| crystal | symmetry | system | functional | remark | result | experiment |
|---|---|---|---|---|---|---|
| B₂NP | Pmm2 | - | PBE+D3(BJ) | - | atomic volume 12.0 Å3/atom | - |
| TiVSi₂ | Cmmm | external pressure of 12 GPa | RPBE | - | density of states at the Fermi level 0.643 states/eV per atom; average electron speed at the Fermi level 3.301 10⁵ m/s | - |
| GeSi₂N₄ | Pm | -1.2% biaxial strain parallel to (001) | GFN1-xTB (tight binding) | - | electron band mass 0.92 m₀ | - |
| InGa₄AlAs₆ | P3m1 | - | PET-MAD-S 1.6 (machine-learned potential) | - | ΔH_f -0.43 eV/atom | - |
| 4H-ZnS | - | +1.6% biaxial strain parallel to (10-10) | GGA-PBEsol | - | atomic volume 19.5 Å3/atom | unstrained ZnS (4-layer polytype, P63mc): volume 19.81 Å³/atom (diffraction) |
| AgPO₃ | R3m | - | rSCAN | - | ΔH_f -1.33 eV/atom | - |
| β-Li₃N | - | - | GGA-PBEsol | - | atomic volume 8.4 Å3/atom | Li3N (P6/mmm): volume 11.36 Å³/atom (diffraction) |
| Ti | Im-3m | - | MACE-MPA-0 (machine-learned potential) | - | atomic volume 17.0 Å3/atom | volume 17.68 Å³/atom (298 K, diffraction) |
| orthorhombic perovskite BaTiO₃ | - | -1.2% biaxial strain parallel to (001) | GGA-PBEsol | - | static dielectric constant κ 75.2 | unstrained BaTiO3 (orthorhombic, Amm2): static permittivity 800 (213 to 268 K, approximate, below 1e8 Hz) |
| B3 BeTe | - | - | GGA-PBEsol | - | G_H 41.33 GPa; polycrystalline Young's modulus (Hill) 101.2 GPa; E − E_WZ -4.82 meV per atom | - |
| FeRuCo₂Ni₂ | Pm | ε_[010] = +2%, uniaxial | PET-OMat-S (machine-learned potential) | - | atomic volume 11.6 Å3/atom | - |
| In₂Ga₂SSe₃ | - | free-standing 2D crystal, isotropic in-plane strain of -1.5% | GGA-PBEsol | doubtful | direction-averaged hole mass m_h (harmonic mean) 0.285 m₀ | - |
| YAlO3 | R-3c | - | GGA-PBE | - | a 5.305 Å; unit-cell parameter c 12.75 Å; ρ 5.254 g cm⁻³; average nearest-neighbour interatomic distance 1.975 Å; smallest separation between any aluminum atom and another atom 1.908 Å | YAlO3 (orthorhombic perovskite, Pnma): density 5.35 g/cm³ |
| IrCo₃ | R-3m | - | vdW-DF-cx | - | magnetization M 1.21 μB/atom | - |
| YScSi2O7 | C2 | -1% biaxial strain in the (001) plane | CHGNet 0.3.0 (machine-learned potential) | - | strain-induced change in total energy 1.421 meV per atom; avg. in-plane stress (+ = tension) -1.792 GPa | - |
| B1 CdTe | - | - | GGA-PBE | - | atomic volume 28.7 Å3/atom | CdTe (F-43m): volume 34.01 Å³/atom (diffraction) |
| ZrTiS₄ | P-3m1 | +1.2% biaxial strain parallel to (0001) | MACE-MPA-0+D3(BJ) (machine-learned potential) | - | atomic volume 21.0 Å3/atom | - |
| Cr2MoN3 | P-62m | P-62m order with 42% unlike pairs | r²SCAN | doubtful | density of states N(E) averaged over approximately E_F ± 0.4 eV 0.417 states/eV per atom; spin polarization near E_F 26.70 %; maximum site-projected spin moment 2.655 μ_B | - |
| HfMo₅N₆ | P-31m | - | MACE-MPA-0 (machine-learned potential) | - | C44 171.5 GPa | - |
| HfTiRuN₃ | P3m1 | - | PET-OMAD-S (machine-learned potential) | - | G_H 153.7 GPa; polycrystalline Young's modulus (Hill) 385.1 GPa; C11 499.6 GPa; C12 162.0 GPa; C13 163.4 GPa; C33 378.9 GPa | - |
| rutile SnO₂ | - | - | HSE | - | calculated E_g^dir 2.266 eV | band gap 3.5 eV (approximate) |
| IrCo₂ | P-3m1 | ε_[0001] = +1.2%, uniaxial | GGA-PBEsol | not the ground state | a 2.590 Å; unit-cell parameter c 6.207 Å; ρ 14.28 g cm⁻³; average nearest-neighbour interatomic distance 2.484 Å; shortest Ir–X distance (X in the first shell) 2.590 Å; maximum first-shell Ir–neighbour separation r_max 2.615 Å | - |
| LaAlS₃ | I-4m2 | - | PBE+D3(BJ) | - | atomic volume 25.5 Å3/atom | - |
| tetragonal perovskite SrHfO₃ | - | - | GGA-PBE | - | lowest optical phonon frequency at Γ (imaginary shown as negative) -76.46 cm⁻¹; mean electronic dielectric constant ε_∞ 4.369; zero-frequency electronic refractive index (directional average) 2.090; double refraction (n_e − n_o) 0.030 | - |
| Ge₂SiC | P-6m2 | external pressure of 1.5 GPa | r2SCAN+D3(BJ) | - | lowest optical phonon frequency at Γ (imaginary shown as negative) -203.2 cm⁻¹ | - |
| PbSi₇C₈ | R3m | -1% biaxial strain parallel to (0001) | GGA-PBEsol | - | strain perpendicular to the (0001) plane 0.257 % | - |
| Ta₆NbC₇ | Immm | +1% biaxial strain parallel to (001), zero out-of-plane strain | GGA-PBEsol | - | density of states N(E) averaged over approximately E_F ± 0.4 eV 0.325 states/eV per atom; strain-induced change in total energy 5.540 meV per atom; avg. in-plane stress (+ = tension) 7.915 GPa | - |
| Mn₃PdN | P-4m2 | - | GGA-PBEsol | doubtful: it includes the strain energy of another functional's geometry | ΔH_f -0.34 eV/atom | - |
| Ni₇Au | Fm-3m | - | revPBE | - | density of states N(E) averaged over approximately E_F ± 0.2 eV 1.640 states/eV per atom; spin polarization near E_F -80.62 %; maximum site-projected spin moment 0.706 μ_B | - |
| MnZnTe₂ | P-4m2 | - | LDA | not the ground state | magnetization M 1.21 μB/atom | - |
| RuNiSi₂ | P4/mmm | - | r²SCAN | - | atomic volume 11.7 Å3/atom | - |
| CdS | P3m1 | +1.5% biaxial strain in the (0001) plane | GGA-PBEsol | - | atomic volume 25.2 Å3/atom | unstrained CdS (F-43m): volume 24.81 Å³/atom (diffraction) |